Calculated properties

* O12 Te1 W3 (R-3): MACE-MPA-0 (machine-learned potential) Hill shear modulus 80.36 GPa, VRH Young's modulus 158.8 GPa, highest phonon frequency at q = 0 for the cell used in the calculation 978.9 cm-1, excess enthalpy over a mechanical mixture of R-3c TeO<sub>3</sub> and R-3c WO<sub>3</sub> 3.398 meV atom⁻¹, Poisson's ratio (Hill) -0.012, aggregate compressional wave velocity V<sub>P</sub> 4.831 km/s
* Mg2AuAg, (110) film, about 9 Å thick: PBEsol+SOC D(E) averaged from about 0.2 eV below to about 0.2 eV above E<sub>F</sub> 0.338 states/eV per atom
* C1 Ge7 Si4 (Cm), neutral missing Ge atom (site 4 of 7), 36-atom cell: GFN1-xTB (tight binding) D(E) averaged from about 0.4 eV below to about 0.4 eV above E<sub>F</sub> 0.249 states/eV per atom
* AuClF (C2/c): rVV10 mean atomic volume 20.2 Å^3/atom
* Ga4 Ni1 Pd3 (R3), substitutional Zn on the Ga site (next to 6 Ga, 1 Ni and 6 Pd), 25% Zn: WC D(E) averaged from about 0.4 eV below to about 0.4 eV above E<sub>F</sub> 0.425 states/eV per atom
* Ge1 S2 Se2 Sn1 (P1): SevenNet-l3i5+D3(BJ) (machine-learned potential) formation energy from the elements -0.33 eV/atom
* Al4 Co1 Ir1 Rh2 (11-20) (R-3m), 10.4 Å film: DFT (LDA) calculated bandgap 0.00 eV
* fluorite-type PtIn<sub>2</sub>, substitutional vanadium on the Pt site, 1 in 8: DFT (LDA) D(E) averaged from about 0.4 eV below to about 0.4 eV above E<sub>F</sub> 0.474 states/eV per atom, spin polarization near the Fermi level 4.52 %, total magnetic moment per cell 2.242 Bohr magnetons, max. atomic spin moment m<sub>s</sub> 1.837 Bohr magnetons
* Nb1 S3 Te3 W2 (Cm): HSE06+D3(BJ) (remark: doubtful: it includes the strain energy of another functional's geometry) formation energy from the elements -0.63 eV/atom
* Bi2 Ga1 Sb1 Te6 (Pm), freestanding sheet, 1 layer: rVV10 E<sub>vac</sub> − E<sub>VBM</sub> 5.24 eV
* Al3 Mg3 Rh1 Si2 (10-10) (P-62m), 17.4 Å film: r2SCAN+SOC D(E) averaged from about 0.2 eV below to about 0.2 eV above E<sub>F</sub> 0.323 states/eV per atom
* CmAs, thin (001)-oriented layer, about 12 Å thick, with Sn for the outermost Cm: hybrid DFT (HSE06) total magnetic moment per atom 1.73 μ_B/atom
* CoPd3 (C2/m): DFT (PBEsol) total magnetic moment per atom 0.73 μ_B/atom [measured: CoPd3 (alloy, Fm-3m): saturation moment per atom 0.85 μB (magnetic induction)]
* 24R-SiC (R3m), W substituting for Si (site 4 of 8), 4.17% W: hybrid DFT (HSE06) calculated widest DOS gap near the Fermi level E<sub>F</sub> 1.108 eV, calculated E<sub>LUMO</sub> − E<sub>HOMO</sub> 0.462 eV, total magnetic moment per cell 2 Bohr magnetons, max. atomic spin moment m<sub>s</sub> 0.953 Bohr magnetons [measured: undoped SiC (24R, R3m): band gap 2.73 eV]
* L12 TaIr3 (Pm-3m): MS-B86bl D(E) averaged from about 0.4 eV below to about 0.4 eV above E<sub>F</sub> 0.400 states/eV per atom
* Ba2 Ga1 Pt3 (Pmm2), substitutional Ge on the Ga site, 1 in 4: DFT (LDA) (remark: doubtful: it includes the strain energy of another functional's geometry) energy of substitution -0.05 eV